Calculated properties

Q: What does MACE-MPA-0 (machine-learned potential) give for TlInS2-III (P63/mmc) (+1% biaxial strain in the (11-20) plane)?
A: The lowest zone-center optical phonon frequency (negative if imaginary) is 15.84 cm^-1.

As measured, unstrained SnO2 (P42/mnm) has a volume of 11.97 Å³/atom (diffraction).
Q: What does PBE+D3 give for SnO₂ (P6₃mc) (under biaxial strain of +4.5% in the (0001) plane)?
A: The volume is 13.2 Å³ per atom.

Task: estimate the PBE result for Cd₃Zn₃S₄Se₂ (P3m1) (under biaxial strain of -2% in the (0001) plane).
Answer: orientationally averaged effective hole mass (harmonic average) 0.394 m_0, strain energy per atom 6.807 meV/atom and mean biaxial stress (tension positive) -2.112 GPa

Task: estimate the r2SCAN+rVV10 result for WSeTe (Amm2) (remark: doubtful: it includes the strain energy of another functional's geometry).
Answer: ΔE vs. Pnnm order 20.79 meV/atom

Task: estimate the PET-OMat-S (machine-learned potential) result for MoTi₃Nb₂N₆ (P4/mmm).
Answer: compression modulus 277 GPa

Task: estimate the SevenNet-0 (machine-learned potential) result for CrMoCN (R3m).
Answer: formation energy -0.21 eV per atom

Q: What does PBEsol give for B₂AsSb (P3m1) (under biaxial strain of -1.6% in the (0001) plane)?
A: The lowest zone-center optical phonon frequency (negative if imaginary) is 104.9 cm^-1.

Task: estimate the optB88-vdW+U result for TiNbO₄ (Cmmm) (under biaxial strain of -3% in the (100) plane).
Answer: density of states within about 0.2 eV of the Fermi energy 0.497 states/eV per atom, strain energy per atom 40.17 meV/atom and mean biaxial stress (tension positive) -19.82 GPa